Task: estimate the PET-OMat-S (machine-learned potential) result for Zr2Au3Ag (space group P4mm, no. 99).
Answer: ΔEf -0.5 eV atom⁻¹

Task: estimate the r²SCAN+rVV10 result for In2ZrF6 (space group P-3m1, no. 164).
Answer: ΔEf -3.0 eV atom⁻¹

Task: estimate the r²SCAN+SOC result for In7SnPb (space group P312, no. 149).
Answer: ΔEf 0.0 eV atom⁻¹

Task: estimate the PET-OMat-S (machine-learned potential) result for ordered GeS0.25Te0.75 (space group C2/m, no. 12).
Answer: ΔEf -0.1 eV atom⁻¹

Q: What does rev-vdW-DF2 give for ordered Y2GeBr1.5Cl0.5 (space group Cm, no. 8)?
A: The ΔEf is -1.7 eV atom⁻¹.

Q: What does DFT-LDA give for TaSi4C5 (space group Cm, no. 8) (remark: doubtful: it includes the strain energy of another functional's geometry)?
A: The ΔEf is 0.6 eV atom⁻¹.

Task: estimate the vdW-DF3-opt2 result for TiTe2Se (space group P21/m) (remark: doubtful: it includes the strain energy of another functional's geometry).
Answer: ΔEf -0.6 eV atom⁻¹

Q: What does PET-OMAD-S (machine-learned potential) give for LiBSiS4 (space group I-4, no. 82)?
A: The ΔEf is -0.8 eV atom⁻¹.

In the lab, GeTe (R3m) shows a formation enthalpy of -7.8 kcal/mol (298 K).
Task: estimate the DFT-LDA result for GeTe (space group Pnma).
Answer: ΔEf -0.1 eV atom⁻¹

Task: estimate the BEEF-vdW result for WMo2C3 (space group Cm, no. 8) (remark: doubtful: it includes the strain energy of another functional's geometry).
Answer: ΔEf -0.2 eV atom⁻¹

Q: What does DFT-LDA give for SrCa2AuN (space group P4/mmm) (remark: doubtful: it includes the strain energy of another functional's geometry)?
A: The ΔEf is -0.8 eV atom⁻¹.

Q: What does r2SCAN meta-GGA give for AgCuAl2S4 (space group I-4, no. 82)?
A: The ΔEf is -0.9 eV atom⁻¹.

Q: What does RPA@r²SCAN give for InBiO4 (space group Cmmm, no. 65)?
A: The ΔEf is -1.3 eV atom⁻¹.

Q: What does BEEF-vdW give for MoSi2-type Zr2Pd (space group I4/mmm, no. 139)?
A: The ΔEf is -0.5 eV atom⁻¹.

Task: estimate the SevenNet-l3i5 (machine-learned potential) result for AgCu2SbS4 (space group I-42m, no. 121).
Answer: ΔEf -0.2 eV atom⁻¹

Q: What does MACE-MPA-0 (machine-learned potential) give for ScIn2YN4 (space group R3m, no. 160)?
A: The ΔEf is -0.7 eV atom⁻¹.

When AgTlTe (Pnma) is measured, the formation enthalpy is -63.59 kJ/mol, or -0.2197 eV/atom (298 K, EMF).
Q: What does PET-OMat-S (machine-learned potential) give for AgTlTe (space group Pnma, no. 62)?
A: The ΔEf is -0.2 eV atom⁻¹.

Task: estimate the r2SCAN meta-GGA result for GaB2NSb2 (space group P3m1, no. 156).
Answer: ΔEf 0.2 eV atom⁻¹

Task: estimate the SevenNet-0 (machine-learned potential) result for Ba2CuAuO4 (space group P4/mmm, no. 123).
Answer: ΔEf -1.6 eV atom⁻¹

Task: estimate the DFT-LDA result for SrCaNCl (space group P-3m1, no. 164).
Answer: ΔEf -2.0 eV atom⁻¹

Q: What does DFT-LDA give for KCs2F3 (space group I4/mmm) (remark: doubtful: it relaxed to a cell whose proportions differ from the given one's by over 8%)?
A: The ΔEf is -2.5 eV atom⁻¹.

Q: What does HSE06 hybrid DFT give for Ga3PSb2 (space group P3m1, no. 156) (remark: doubtful: it includes the strain energy of another functional's geometry)?
A: The ΔEf is -0.3 eV atom⁻¹.

Q: What does DFT (PBEsol) give for Sn2Si2CGe3 (space group Pmm2, no. 25)?
A: The ΔEf is 0.3 eV atom⁻¹.

Task: estimate the DFT (PBEsol) result for Mo4Sn3PbO16 (space group R3, no. 146).
Answer: ΔEf -1.8 eV atom⁻¹

Task: estimate the DFT (PBEsol) result for PdAuIn2 (space group P4/mmm, no. 123).
Answer: ΔEf -0.3 eV atom⁻¹

Task: estimate the r2SCAN meta-GGA result for MgCd2Sn2Se5 (space group R3m).
Answer: ΔEf -0.7 eV atom⁻¹

Task: estimate the OFR2 result for Zr4BiAs3Se4 (space group Cm, no. 8) (remark: doubtful: it includes the strain energy of another functional's geometry).
Answer: ΔEf -1.1 eV atom⁻¹

Task: estimate the r²SCAN+rVV10 result for CaCdZnTe2Se (space group C2) (remark: doubtful: it includes the strain energy of another functional's geometry).
Answer: ΔEf -0.9 eV atom⁻¹

Q: What does r²SCAN+D3(BJ) give for CeHI2 (space group P63/mmc)?
A: The ΔEf is -1.6 eV atom⁻¹.

Q: What does r2SCAN meta-GGA give for CoPdCu (space group Imm2, no. 44)?
A: The ΔEf is 0.0 eV atom⁻¹.

Q: What does r²SCAN+SOC give for TiRu3C2N2 (space group I4/mmm, no. 139) (remark: doubtful: it includes the strain energy of another functional's geometry)?
A: The ΔEf is 0.2 eV atom⁻¹.

Task: estimate the mBEEF result for AgPdIn2Bi2 (space group F222, no. 22).
Answer: ΔEf -0.1 eV atom⁻¹